DFT results

Task: estimate the DFT-LDA result for a sheet of HfSSe (space group P2/m) (3 layers).
Answer: IP 5.97 eV

Task: estimate the r²SCAN result for the (112̄0) GaInNSb surface (space group R3m, no. 160) (slab thickness = 7.7 Å).
Answer: IP 4.66 eV

Q: What does HSE06@PBE give for a freestanding sheet of I₂NbO (space group C2, no. 5) (N = 2 layers)?
A: The IP is 5.49 eV.

Task: estimate the BLYP result for the (0 0 1) theta-Al₂O₃ surface (slab thickness = 11.0 Å).
Answer: IP 6.37 eV

Experimentally, O2Ti (anatase, I41/amd) has an ionisation energy of 7.3 eV (valence band maximum relative to vacuum).
Q: What does HSE give for the (1 1 0) anatase O₂Ti surface (slab thickness = 6.7 Å)?
A: The IP is 7.49 eV.

Q: What does GGA-PBE give for the (1 0 0) AsOYZn surface (space group P4/nmm, no. 129) (slab thickness = 4.0 Å)?
A: The IP is 4.24 eV.

As measured, NiPS3 (C2/m) has an ionisation energy of 6.2 eV (UV photoelectron spectroscopy).
Task: estimate the r²SCAN result for a sheet of NiPS3 (space group C2/m) (1 layer) (remark: not the ground state).
Answer: IP 5.64 eV

Q: What does GGA-PBEsol give for the (1 1 0) HP3-S₂Si surface (slab thickness = 9.5 Å)?
A: The IP is 6.71 eV.